First-principles data

At the r2SCAN level, Ag2IrO4 (C2/m) shows a shear modulus of 39 GPa and a Young's modulus of 105 GPa.
According to r2SCANh, O<sub>6</sub>SrW<sub>2</sub> (Pnma) has a volume of 13.0 Å³/atom.
According to the bands' velocities (r2SCAN, with PBEsol's spin-orbit correction), BaInSn (P6<sub>3</sub>/mmc) has a plasma energy in r2SCAN, with any correction for spin-orbit coupling of 1.60 eV.
According to PBEsol, N<sub>6</sub>Zr<sub>5</sub> (C2/m) has a density of 6.47 g/cm³, an energy above competing phases of 20 meV/atom and a states at Fermi level of 0.25 per eV per atom.
At the r2SCAN+rVV10 level, As<sub>2</sub>O<sub>6</sub>Sr (P6<sub>3</sub>/mcm) shows a lattice thermal conductivity along a at 300 K by the Boltzmann equation in r2SCAN of 19.21 W/(m K), a lattice thermal conductivity along b at 300 K by the Boltzmann equation in r2SCAN of 19.21 W/(m K), a lattice thermal conductivity along c at 300 K by the Boltzmann equation in r2SCAN of 8.64 W/(m K), a free path beyond which half of the heat is carried at 300 K by the Boltzmann equation in r2SCAN of 39.5 nm, a mean lattice thermal conductivity with one isotope of each element at 300 K by the Boltzmann equation in r2SCAN of 15.75 W/(m K) and a share of the heat-carrying phonons' scattering that is by four-phonon collisions at 300 K by the Boltzmann equation in r2SCAN of 2.9 %.
According to TASK, Hg<sub>2</sub>Mg<sub>3</sub>Se<sub>5</sub> (Imm2) has a calculated excess of the least direct gap over the band gap in TASK of 0.00 eV.
According to r2SCAN, GeOSr<sub>3</sub> (Pnma) has a volume of 25.8 Å³/atom. Experiment gives it a volume of 25.73 Å³/atom (diffraction).
According to HSE06, In<sub>3</sub>PTe<sub>3</sub> (Pmn2<sub>1</sub>) has a calculated band gap of 0.58 eV.
At the r2SCAN0 level, Sr3SiO5 (I4/mcm) shows an energy of formation of -3.24 eV/atom.
According to r2SCAN, Cu<sub>2</sub>Se<sub>2</sub>SiTe (Imm2) has a shear modulus of 31 GPa and a Young's modulus of 80 GPa.
According to HSE06+D3, Br<sub>3</sub>CsPb (Pnma) has a calculated least direct gap of 3.81 eV, a density of 5.32 g/cm³ and an energy above competing phases of -8 meV/atom. When Br3CsPb (Pnma) is measured, the density is 4.86 g/cm³ (orthorhombic).
According to HSE06, Ag2InAlSe4 (I-4) (temperature: 300) has a lattice thermal conductivity in its best direction at 300 K by the Boltzmann equation in HSE06 of 1.13 W/(m K), a mean lattice thermal conductivity with one isotope of each element at 300 K by the Boltzmann equation in HSE06 of 1.12 W/(m K), a share of the heat-carrying phonons' scattering that is by four-phonon collisions at 300 K by the Boltzmann equation in HSE06 of 28.5 %, a free path beyond which half of the heat is carried at 300 K by the Boltzmann equation in HSE06 of 52.1 nm, a lattice thermal conductivity along a at 300 K by the Boltzmann equation in HSE06 of 1.13 W/(m K) and a lattice thermal conductivity along b at 300 K by the Boltzmann equation in HSE06 of 1.13 W/(m K).
According to r2SCAN, bridgmanite (MgO<sub>3</sub>Si) (Pnma) has a lattice thermal conductivity along a at 300 K by the Boltzmann equation in r2SCAN of 14.89 W/(m K), a lattice thermal conductivity along b at 300 K by the Boltzmann equation in r2SCAN of 15.96 W/(m K), a lattice thermal conductivity along c at 300 K by the Boltzmann equation in r2SCAN of 16.09 W/(m K), a free path beyond which half of the heat is carried at 300 K by the Boltzmann equation in r2SCAN of 46.2 nm, a mean lattice thermal conductivity with one isotope of each element at 300 K by the Boltzmann equation in r2SCAN of 15.93 W/(m K) and a share of the heat-carrying phonons' scattering that is by four-phonon collisions at 300 K by the Boltzmann equation in r2SCAN of 7.7 %. Experimentally, it has a thermal conductivity of 5.1 W/(m K) (perovskite, 300 K, dense body).
At the r2SCAN, from the optical spectrum level, As<sub>7</sub>Rh<sub>12</sub>Sr<sub>2</sub> (P-6) shows a plasma energy of the free electrons of 1.84 eV.
At the HSE06+D3 level, GeO<sub>3</sub>Pb (R-3) shows a calculated band gap of 3.79 eV. Experimentally, GeO3Pb (phase not stated) has an optical gap of 3.94 eV (powder, nanostructure, flower-like microstructures of nanorods 100-300 nm wide, optical absorption edge).
At the derived from displacements and Berry phases for the dielectric response (r2SCAN) level, Zn3MnS4 (I-42m) shows a mean frequency of the polar vibrations of 273 cm⁻¹.
At the HSEsol level, Ag<sub>2</sub>CdSnTe<sub>4</sub> (I-42m) shows a calculated band gap of 0.57 eV.
According to Boltzmann equation in PET-MAD, on a structure that the potential relaxed and DFT didn't, MgTe (F-43m) (temperature: 300) has a share of the lattice thermal conductivity that is tunnelling between modes at 300 K by the Boltzmann equation in a learned potential of 1.02 %, a share of the heat-carrying phonons' scattering that is by four-phonon collisions at 300 K by the Boltzmann equation in a learned potential of 20.2 %, a free path beyond which half of the heat is carried at 300 K by the Boltzmann equation in a learned potential of 166.9 nm, a lattice thermal conductivity along a at 300 K by the Boltzmann equation in a learned potential of 16.90 W/(m K), a lattice thermal conductivity along b at 300 K by the Boltzmann equation in a learned potential of 16.90 W/(m K) and a lattice thermal conductivity along c at 300 K by the Boltzmann equation in a learned potential of 16.90 W/(m K).
At the r2SCAN level, Ga6As (R-3m) shows a shear modulus of 36 GPa and a Young's modulus of 88 GPa.
At the r2SCAN level, an O<sub>4</sub>Rb<sub>2</sub>Ru(101) slab (Pnma) shows a surface energy of 0.26 J/m2.
At the r2SCAN level, C<sub>3</sub>Ta<sub>2</sub>Zr (P-3m1) shows a redness a* less yellowness b* of 3.5.
At the r2SCAN level, Ba<sub>3</sub>Hf<sub>2</sub>O<sub>7</sub> (I4/mmm) shows a lattice thermal conductivity along a at 300 K by the Boltzmann equation in r2SCAN of 5.10 W/(m K), a lattice thermal conductivity along b at 300 K by the Boltzmann equation in r2SCAN of 5.10 W/(m K), a lattice thermal conductivity along c at 300 K by the Boltzmann equation in r2SCAN of 2.67 W/(m K), a free path beyond which half of the heat is carried at 300 K by the Boltzmann equation in r2SCAN of 18.0 nm, a mean lattice thermal conductivity with one isotope of each element at 300 K by the Boltzmann equation in r2SCAN of 4.30 W/(m K) and a share of the heat-carrying phonons' scattering that is by four-phonon collisions at 300 K by the Boltzmann equation in r2SCAN of 15.0 %.
At the AMSET (on r2SCAN's bands) level, In<sub>3</sub>RbS<sub>5</sub> (P2/m) shows a mobility of electrons in the photodiode of 17.6 cm²/(V s) and a mobility of holes in the photodiode of 1.9 cm²/(V s).
At the r2SCAN level, Mn<sub>3</sub>Pd<sub>12</sub>Ta (I4/mmm) shows a bulk modulus of 170 GPa.